{"compound": "monoclinic ZnNa2Ge2S6", "space_group": "Cc", "system": "substitutional mercury on the sodium site (6-fold site), 1 in 8", "method": "vdW-DF-cx", "computed width of the largest electronic gap close to E_F [eV]": 1.145, "computed energy of the lowest unoccupied state relative to the highest occupied state [eV]": 0.054, "lab value": "undoped ZnNa2Ge2S6 (Cc): band gap 3.25 eV"}
{"compound": "tetragonal Zn2GeO4", "space_group": "I41/amd", "system": "substitutional boron on the germanium site, 1 in 4", "method": "HSE06", "remark": "doubtful: a hybrid seldom loses a moment, so this one has probably kept a false state from its start", "computed width of the largest electronic gap close to E_F [eV]": 3.173, "computed energy of the lowest unoccupied state relative to the highest occupied state [eV]": 0.000, "M_tot per cell [μ_B]": 0.000, "largest on-site spin moment [μ_B]": 0.000, "lab value": "undoped Zn2GeO4 (R-3): band gap 4.68 eV"}
{"compound": "monoclinic Ti5BaO11", "space_group": "P21/c", "system": "neutral oxygen vacancy (site 11 of 11), 68-atom cell", "method": "MS1", "computed width of the largest electronic gap close to E_F [eV]": 2.244, "computed energy of the lowest unoccupied state relative to the highest occupied state [eV]": 0.787}
{"compound": "CuSeO4", "space_group": "C2/c", "system": "Nb substituting for Se, 1 in 6", "method": "PBEsol", "computed width of the largest electronic gap close to E_F [eV]": 1.174, "computed energy of the lowest unoccupied state relative to the highest occupied state [eV]": 0.000}
{"compound": "Ga2NP", "space_group": "P-4m2", "system": "neutral P vacancy, 32-atom cell", "method": "HSE06", "computed width of the largest electronic gap close to E_F [eV]": 0.226, "computed energy of the lowest unoccupied state relative to the highest occupied state [eV]": 0.000}
{"compound": "rhombohedral In2Cd3O6", "space_group": "R3m", "system": "substitutional magnesium on the indium site (5-fold site), 1 in 6", "method": "HSE06", "computed width of the largest electronic gap close to E_F [eV]": 1.160, "computed energy of the lowest unoccupied state relative to the highest occupied state [eV]": 0.000, "M_tot per cell [μ_B]": 1, "largest on-site spin moment [μ_B]": 0.182}
{"compound": "trigonal MoW3Se2Te6", "space_group": "P3m1", "method": "HSE06", "computed width of the largest electronic gap close to E_F [eV]": 0.705, "computed energy of the lowest unoccupied state relative to the highest occupied state [eV]": 0.705}
{"compound": "rhombohedral BiKSeTe", "space_group": "R3m", "method": "RS-DDH", "computed width of the largest electronic gap close to E_F [eV]": 1.836, "computed energy of the lowest unoccupied state relative to the highest occupied state [eV]": 1.836}
{"compound": "Rb2NaLiTe2", "space_group": "P-4m2", "system": "neutral Te vacancy, 24-atom cell", "method": "PBEsol", "computed width of the largest electronic gap close to E_F [eV]": 1.177, "computed energy of the lowest unoccupied state relative to the highest occupied state [eV]": 0.724}
{"compound": "orthorhombic Ge3Si13", "space_group": "Pmm2", "system": "neutral antisite silicon on the germanium sublattice (site 3 of 3), 32-atom cell", "method": "r2SCAN", "computed width of the largest electronic gap close to E_F [eV]": 0.675, "computed energy of the lowest unoccupied state relative to the highest occupied state [eV]": 0.675}
{"compound": "Ga2TeS", "system": "Zn substituting for Ga (next to 1 Ga, 1 S and 2 Te) in a sheet, 1 in 16", "method": "GAM", "computed width of the largest electronic gap close to E_F [eV]": 0.917, "computed energy of the lowest unoccupied state relative to the highest occupied state [eV]": 0.171}
{"compound": "NaAuI4O12", "space_group": "P1", "system": "Mo substituting for I (site 2 of 4), 1 in 8", "method": "HSE06", "computed width of the largest electronic gap close to E_F [eV]": 1.888, "computed energy of the lowest unoccupied state relative to the highest occupied state [eV]": 1.888, "M_tot per cell [μ_B]": 1, "largest on-site spin moment [μ_B]": 0.548, "lab value": "undoped NaAuI4O12 (P1): band gap 2.6 eV"}